Computed values

formula & space group & case & measured & functional & remark & result \\
\hline
hexagonal Ti3AuN & P63/mmc, no. 194 & - & - & PBEsol & - & elastic constant C33 317.5 GPa; elastic constant C44 55.93 GPa; Poisson's ratio (Hill average) 0.302; longitudinal speed of sound in a polycrystal 5.661 km/s; transverse speed of sound in a polycrystal 3.013 km/s; elastic Debye temperature 418.7 K \\
YSF & Pnma & -1% biaxial strain in the (001) plane & - & r²SCAN & - & static dielectric constant 11.1 \\
gamma-TiAl & P4/mmm & - & - & EAM (force field) & - & volume 16.7 Å³ per atom \\
SrN$_6$ & Fddd & at 7.5 GPa & - & HSE06 & - & volume 13.1 Å³ per atom \\
YFe2Ga2C & P4/mmm & +1.5% biaxial strain in the (001) plane & - & LDA & - & volume 13.2 Å³ per atom \\
Ga$_3$AlP$_4$ & P$\bar{4}$m2 & +1.5% biaxial strain in the (001) plane & - & r²SCAN & - & volume 20.6 Å³ per atom \\
CsCdP & P$\bar{6}$m2 & - & - & PET-OMat-S (machine-learned potential) & - & bulk modulus 25 GPa \\
InBiTe$_2$ & C2/m & - & - & r²SCAN & - & formation energy -0.25 eV per atom \\
Ti$_3$Co$_2$Ir$_3$ & P$\bar{6}$2m & - & - & PET-OMat-S (machine-learned potential) & - & shear modulus (Hill average) 36.08 GPa; Young's modulus (Hill average) 102.3 GPa; elastic constant C11 325.7 GPa; elastic constant C12 207.3 GPa; elastic constant C13 155.3 GPa; elastic constant C33 238.4 GPa \\
Al$_4$PAs$_3$ & P$\bar{4}$m2 & +1% biaxial strain in the (001) plane & - & PET-MAD-S 1.6+D3(BJ) (machine-learned potential) & - & energy relative to the unstrained cell 1.481 meV/atom; mean in-plane stress, positive in tension 1.068 GPa \\
PbGe$_4$C & P3m1 & on the lattice of SnGe4C & - & LDA & without LO-TO splitting & highest zone-center phonon frequency 631 cm⁻¹ \\
Pb2Zn2SSe3 & R3m & - & - & r²SCAN & - & formation energy -0.62 eV per atom \\
kotulskite (PdTe) & P6$_3$/mmc & -2.4% biaxial strain in the (10-10) plane & unstrained PdTe (NiAs-type hexagonal, P63/mmc): resistivity 61.7 μΩ cm (single crystal, 300 K, four-probe resistivity) & r²SCAN & - & resistivity at 300 K 24.6 μΩ cm \\
Ga3PAsSb & P3m1 & - & - & HISS & - & calculated band gap 0.63 eV \\
Rb$_2$TeO$_3$ & P321 & +0.75% biaxial strain in the (0001) plane & - & PBEsol & without LO-TO splitting & highest zone-center phonon frequency 742 cm⁻¹ \\
MgSr$_2$Zn & P4/mmm & - & - & vdW-DF2 & - & elastic constant C13 14.12 GPa; elastic constant C33 30.55 GPa; elastic constant C44 15.79 GPa; Poisson's ratio (Hill average) 0.233; longitudinal speed of sound in a polycrystal 3.418 km/s; transverse speed of sound in a polycrystal 2.016 km/s \\
MgZrNi$_2$ & Amm2 & - & - & SevenNet-l3i5 (machine-learned potential) & without LO-TO splitting & highest zone-center phonon frequency 268 cm⁻¹ \\
CaY$_2$InO & P4/mmm & - & - & rSCAN & - & volume 21.9 Å³ per atom \\
WMoCuAl$_9$ & P312 & - & - & MACE-MPA-0 (machine-learned potential) & - & elastic constant C44 77.86 GPa; Poisson's ratio (Hill average) 0.290; longitudinal speed of sound in a polycrystal 6.611 km/s; transverse speed of sound in a polycrystal 3.593 km/s; elastic Debye temperature 485.7 K \\
Li$_2$HfO$_3$ & Cmmm & - & - & SevenNet-0+D3(BJ) (machine-learned potential) & - & volume 10.5 Å³ per atom \\
zinc-blende ZnS & F$\bar{4}$3m & -2% biaxial strain in the (111) plane & unstrained ZnS (sphalerite, F-43m): band gap 3.6 eV (at Γ) & LDA & - & calculated smallest direct gap 1.936 eV \\
NiC$_2$N$_2$S$_2$ & C2/m & - & - & mBJ & - & net magnetic moment 0.29 μB per atom \\
AcAg$_2$BS$_4$ & I222 & -2.4% uniaxial strain along [100] & - & HSE06 & without LO-TO splitting & highest zone-center phonon frequency 657 cm⁻¹ \\
L12 NbRu$_3$ & - & +2% uniaxial strain along [001], other dimensions held & - & HSE06 & - & density of states within about 0.2 eV of the Fermi level 0.911 states/eV per atom; mean Fermi velocity 5.867 10⁵ m/s; energy relative to the unstrained cell 7.440 meV/atom; uniaxial stress, positive in tension 8.159 GPa \\